First-principles data

Experimentally, unstrained MnNi (L1_0, P4/mmm) has a band gap of 0 eV (a metal, no gap).
Task: estimate the HSE06 hybrid DFT result for MnNi (Pmma, No. 51) (cell parameters taken from MnPt).
Answer: calculated band gap 0.00 eV

In experiments on RhIn (Pm-3m), the volume is 16.32 Å³/atom (diffraction).
Q: What does HSE06 hybrid DFT give for CsCl-type RhIn (Pm-3m)?
A: The volume per atom is 16.4 Å³ per atom.

Q: What does PBEsol+SOC give for SrPt3Ga2 (P6/mmm)?
A: The calculated band gap is 0.00 eV.

Task: estimate the DFT (PBEsol) result for beta-AsBiO4 (biaxial ε∥ = -1.5%, (110) plane).
Answer: calculated band gap 2.84 eV

Q: What does LDA (VWN) give for GeNiPd (P4/nmm, No. 129) (uniaxial strain ∥ [110]: +1%)?
A: The density of states N(E) averaged over approximately EF ± 0.2 eV is 0.172 states/eV per atom.

Q: What does r²SCAN+SOC give for HfN4Ta4Zr3 (I4mm, No. 107)?
A: The volume per atom is 14.4 Å³ per atom.

Q: What does r2SCAN meta-GGA give for Cu2Hg2In2S3Te3 (P1, No. 1)?
A: The average distance from S to its 4 nearest neighbors is 2.525 angstrom.

Task: estimate the OFR2 result for AsIn4Sb3 (Pmm2, No. 25).
Answer: calculated band gap 0.00 eV

Task: estimate the r2SCAN meta-GGA result for NbTa2W5 (P-4m2, No. 115).
Answer: volume per atom 16.5 Å³ per atom

Q: What does r2SCAN meta-GGA give for Mg3O4Zn (Pm-3m, No. 221) ((001) in-plane biaxial strain of +2%, no out-of-plane cell relaxation)?
A: The calculated band gap is 2.75 eV.

Task: estimate the PBE0 result for BaMgP2Sr (Cmc2_1, No. 36).
Answer: volume per atom 28.4 Å³ per atom

Q: What does DFT-LDA give for AlMg3Sc3Zn2 (P-62m, No. 189) (cell parameters taken from Mg3Y3Zn2Al)?
A: The density of states N(E) averaged over approximately EF ± 0.2 eV is 0.648 states/eV per atom.

Task: estimate the HSE12s result for Co3IrNb4 (I4/mmm, No. 139).
Answer: volume per atom 14.4 Å³ per atom

Q: What does optB86b-vdW give for Nb3WS8 (C2/m)?
A: The density of states N(E) averaged over approximately EF ± 0.4 eV is 0.511 states/eV per atom.

Q: What does GW (G0W0@HSE06) give for I3Rb2Tl (Immm, No. 71)?
A: The calculated band gap is 5.51 eV.

Task: estimate the r²SCAN+SOC result for BaCaMo4O8 (Amm2, No. 38) (uniaxial strain ∥ [001]: +3.6%).
Answer: volume per atom 12.0 Å³ per atom

Task: estimate the HSE06 hybrid DFT result for NaRhSe2 (R-3m, No. 166).
Answer: formation energy from the elements -0.90 eV/atom

Task: estimate the r²SCAN+SOC result for MoS3TaTe (P3m1, No. 156) (biaxial ε∥ = -1%, (0001) plane).
Answer: calculated band gap 0.00 eV

In experiments on B3Ba4N6Na (Im-3m), the volume is 17.72 Å³/atom (diffraction).
Q: What does r2SCAN meta-GGA give for B3Ba4N6Na (Im-3m, No. 229)?
A: The volume per atom is 17.7 Å³ per atom.

Task: estimate the vdW-DF2 result for N2Sn2Sr (R-3m, No. 166).
Answer: elastic modulus C13 12.29 GPa, elastic modulus C33 22.28 GPa, elastic modulus C44 6.11 GPa and VRH Poisson's ratio 0.295

Task: estimate the HSE06 hybrid DFT result for C2PSnTa4 (P-6m2, No. 187) (remark: without LO-TO splitting).
Answer: highest Γ-point phonon frequency 669 cm^-1

Task: estimate the MACE-MPA-0+D3(BJ) (machine-learned potential) result for LaNbO6Sr2 (R-3, No. 148).
Answer: softest optical mode frequency at q = 0 (negative if unstable) 61.20 cm^-1

Q: What does HSE12 give for MgYAu2Cd2 (P-3m1) (+1% biaxial strain in the (0001) plane)?
A: The calculated band gap is 0.00 eV.

Task: estimate the PET-OMAD-S (machine-learned potential) result for Ga5P3As2 (Imm2).
Answer: formation energy from the elements -0.36 eV/atom